With GGA-PBEsol, we obtain for Sc2InAl2N5 in Immm (at 3 GPa) a calculated electronic band gap of 1.31 eV. With PET-OMAD-S (machine-learned potential), we obtain for Pb3SiS8 in R-3m an isotropic shear modulus μ (Hill approximation) of 16.82 GPa, an E_Hill of 43.18 GPa, a single-crystal elastic constant C11 of 50.07 GPa, a single-crystal elastic constant C12 of 14.69 GPa, a single-crystal elastic constant C13 of 25.46 GPa and a single-crystal elastic constant C33 of 82.42 GPa. With GGA-PBE, we obtain for rhombohedral Pb5Hg3S4Se4 in R3m an E_f of -0.30 eV per atom. With GGA-PBE, we obtain for orthorhombic HfWN2 in Imm2 a volume of 11.0 A^3/atom. With GFN1-xTB (tight binding), we obtain for monoclinic ordered Ga0.75Al0.25N in Pm (ordered Pm structure with 33% unlike-atom pairs) a volume of 12.8 A^3/atom. With GGA-PBE, we obtain for orthorhombic K2Se3 (potassium triselenide) in Cmc2_1 (-1% (010) biaxial strain) a calculated direct band gap of 0.907 eV. Calculations on monoclinic Pd3Cd4 in C2/m with GGA-PBE yield an E_f of -0.22 eV per atom. With GLLB-SC, we obtain for RuFe3C4 in R3 (-1.5% biaxial strain in the (11-20) plane) (remark: doubtful: the k-points may have missed a band edge, or a crossing of bands) a hole effective mass (harmonic mean over directions) of 2.044 mₑ. With RPBE, we obtain for rhombohedral LaCoO3 (lanthanum cobaltite) in R-3c a calculated electronic band gap of 0.00 eV. Measurements on LaCoO3 (R-3c) find a band gap of 0.3 eV. With GGA-PBEsol, we obtain for monoclinic Ta4Cr2N3 in C2/m a density ρ of 13.44 g/cm³, a mean nearest-neighbour distance of 2.049 Å, an a-axis lattice constant of 5.036 Å, a b of 8.958 Å, a c of 4.778 Å and a β angle of the conventional unit cell of 94.32 deg. Calculations on rhombohedral ScLaBiFeO6 in R3 (+1.5% strain applied along the [0001] axis) with PBE0 (remark: not the ground state) yield a calculated electronic band gap of 4.24 eV. With PBE+D3, we obtain for monoclinic Ga6SeS5 in Cm an electron effective mass of 0.17 mₑ. Calculations on α-zirconium with GGA-PBE yield a volume of 23.4 A^3/atom. As measured, it has a volume of 23.28 Å³/atom (diffraction). With MACE-MPA-0 (machine-learned potential), we obtain for rhombohedral Sb7As in R3m a volume of 31.2 A^3/atom. Calculations on tetragonal Bi2Sr2CaCu2O8 in I4/mmm with PBE+D3(BJ) yield an E_f of -1.74 eV per atom. With GGA-PBEsol, we obtain for ZrTiSiGe in Pm (+1.5% biaxial strain in the (001) plane) a DOS near EF (about ±0.2 eV) of 0.278 states/eV per atom, an energy difference ΔE with respect to the unstrained lattice of 5.238 meV per atom and an average in-plane stress (tensile positive) of 3.707 GPa. Calculations on β-Fe2PO5 in I4_1/amd (-0.5% strain applied along the [110] axis) with r²SCAN yield an a-axis lattice constant of 5.332 Å, a c of 12.51 Å, a density ρ of 4.158 g/cm³, a mean nearest-neighbour distance of 1.725 Å, a shortest Fe–neighbor distance in the first coordination shell of 2.051 Å and a longest Fe bond length in the first coordination shell of 2.064 Å. Experiment gives unstrained Fe2PO5 (α, Pnma) a density of 4.039 g/cm³ (single crystal). Experiment gives unstrained Fe2PO5 (β, I41/amd) a = 5.336, c = 12.457 Å. With r²SCAN, we obtain for monoclinic Ga5BP6 in Cm a volume of 18.6 A^3/atom. Calculations on rhombohedral Hf3Si3N8 in R3 with PET-OMAD-S (machine-learned potential) yield an E_f of -1.28 eV per atom. With r²SCAN, we obtain for rhombohedral ordered Zr0.2Ti0.8N in R-3m a DOS near EF (about ±0.2 eV) of 0.406 states/eV per atom. With GGA-PBEsol, we obtain for tetragonal ordered ZnSe0.5S0.5 in P-4m2 (-1% (001) biaxial strain) a lowest Γ-point phonon frequency excluding acoustic modes (imaginary reported as negative) of 71.09 cm^-1. Calculations on monoclinic ordered PbGeSeTe0.5S0.5 in Pm with rVV10 yield a hole effective mass (harmonic mean over directions) of 0.342 mₑ. With rVV10, we obtain for orthorhombic ordered Sn0.625Ge0.375O in Imm2 (+1.5% (001) biaxial strain) (remark: doubtful) a hole effective mass (harmonic mean over directions) of 1.504 mₑ. With GGA-PBE, we obtain for zinc-blende scandium nitride an incompressibility of 141 GPa. When ScN (Fm-3m) is measured, the bulk modulus is 221 GPa (powder, synchrotron XRD in a diamond anvil cell to 53.9 GPa).